Calculated properties

compound, symmetry, system, functional, remark, result, measured
Co2FeAl, No. 225, uniaxial strain ε = -2.4% along [001], PBEsol+SOC, -, average DOS within approximately ±0.2 eV of the Fermi level 0.317 states/eV per atom; largest atomic spin magnetic moment 2.692 μB; highest atom-resolved orbital moment m_L in absolute value 0.051 μB, "CoFe0.5Al0.5 (Pm-3m): ordered moment 2.68 μB (film, 10 nm, for Fe, 300 K, XMCD sum rules)"
CdAs2, No. 98, uniaxial strain ε = -0.8% along [001], PET-OMAD-S (machine-learned potential), -, frequency of the lowest Γ-point optical mode (negative values denote imaginary frequencies) 45.05 1/cm, -
Ca3GaO, No. 221, (001) in-plane biaxial strain of -0.8%, MACE-MPA-0 (machine-learned potential), -, energy difference ΔE with respect to the unstrained lattice 0.658 meV per atom; mean in-plane stress σ_∥ (positive = tensile) -0.602 GPa, -
ordered Mg0.4Cd0.6Se, No. 119, -, DFT-HSE06, -, "calculated direct gap E_g,dir 2.235 eV", -
Al2STe2, Imm2, -, PBEsol on HSE06 bands + SOC, -, "300 K electron mobility averaged over x, y and z 100.8 cm²/Vs; isotropically averaged hole mobility (T = 300 K) 41.26 cm²/Vs", -
SrZn2SiAs, I4mm, -, DFT-PBEsol, -, bulk modulus B 64 GPa, -
Ba2SrCaO4, P2/m, -, DFT-r2SCAN, -, shortest O–neighbor distance in the first coordination shell 2.518 angstrom; maximum first-shell bond length around oxygen 2.748 angstrom, -
Ca3Al4Zn2, No. 189, at the lattice parameters of Ca3Al4Sn2, DFT-HSE06, -, calculated energy band gap 0.0 eV, -
Ti3ReNi2, P4/mmm, +1.5% uniaxial strain along [100], DFT-HSE06, without LO-TO splitting, maximum zone-center phonon frequency (no LO-TO splitting) 338 1/cm, -
NiSe, No. 166, -, HSEsol, -, average DOS within approximately ±0.2 eV of the Fermi level 0.553 states/eV per atom; Fermi velocity averaged over the Fermi surface 5.581 10⁵ m/s, -
Pb3S2BrCl, No. 8, -, mBEEF, -, hole effective mass m_h* harmonically averaged over directions 0.429 mₑ; alloy formation enthalpy from the C2/m parent compounds Pb3S2Br2 and Pb3S2Cl2 1.150 meV per atom, -
Rb2Cu2OSe, No. 38, -, DFT-PBEsol, -, frequency of the lowest Γ-point optical mode (negative values denote imaginary frequencies) -27.18 1/cm, -
HfPd2P2, No. 164, -, PET-OMat-S (machine-learned potential), -, atomic volume 17 Å³/atom, -
Si5C3Ge2, I-4m2, -, DFT (LDA), -, average DOS within approximately ±0.2 eV of the Fermi level 0.165 states/eV per atom, -
Hf3ZrCN3, No. 71, -, RPA@r2SCAN, -, ΔE_f -1.6 eV/atom, -
ordered Mg0.5Hg0.5S, No. 31, -, HISS, -, bulk modulus B 40 GPa, -
Ir2RhAl3, No. 65, -, HISS+SOC, -, average DOS within approximately ±0.2 eV of the Fermi level 0.121 states/eV per atom, -
Ta2Pd, No. 140, -, DFT-r2SCAN, -, electrical resistivity at 300 K 69 μΩ-cm, -
Gd3ScO, No. 221, (001) in-plane biaxial strain of -2.4%, MACE-MPA-0 (machine-learned potential), not the ground state, atomic volume 23 Å³/atom, -
Zr4AuInN2, No. 187, -, DFT-HSE06, without LO-TO splitting, maximum zone-center phonon frequency (no LO-TO splitting) 512 1/cm, -
Ag2O3, No. 43, "ε_biax = -3% in the (100) plane, all other strains zero", r2SCAN0, -, calculated energy band gap 2.9 eV, -
Nb3RuN4, P-3m1, -, DFT-PBEsol, -, atomic volume 10 Å³/atom, -
HfZr2VN4, P2/m, -, DFT-r2SCAN, -, magnetic moment 0.2 μB per atom, -
ordered Na0.5Li1.5Se, No. 115, -, DFT-PBEsol, -, low-frequency dielectric constant 9, -
Pt2RhCu5, No. 139, -, DFT-HSE06, -, ΔE_f -0.1 eV/atom, -
ordered Sc0.5Ga0.5N, No. 26, -, DFT-HSE06, -, "calculated direct gap E_g,dir 3.736 eV", -
Ag2ZnSiSSe3, No. 8, -, DFT-HSE06, -, calculated energy band gap 1.6 eV, -
ordered CdS0.4Se0.6, No. 166, -, PET-OMAD-S (machine-learned potential), -, atomic volume 21 Å³/atom, -
FrRbAg2Te2, No. 164, under an applied pressure of 4.5 GPa, DFT-PBEsol, -, frequency of the lowest Γ-point optical mode (negative values denote imaginary frequencies) 50.73 1/cm, -
In4Ga2P5As, No. 156, -, DFT-PBEsol, -, C44 31.22 GPa; Poisson's ratio ν_H in the Hill approximation 0.281; Vickers hardness H_V from an empirical formula 5.255 GPa; longitudinal sound speed in the polycrystalline material 4.899 km/s; polycrystalline transverse sound velocity 2.702 km/s; Θ_D (elastic) 310.6 K, -
In2Al3As4Sb, No. 160, -, DFT-PBEsol, -, frequency of the lowest Γ-point optical mode (negative values denote imaginary frequencies) 34.91 1/cm, -
ScZr3N4, Cmmm, -, PET-OMat-S (machine-learned potential), -, atomic volume 12 Å³/atom, -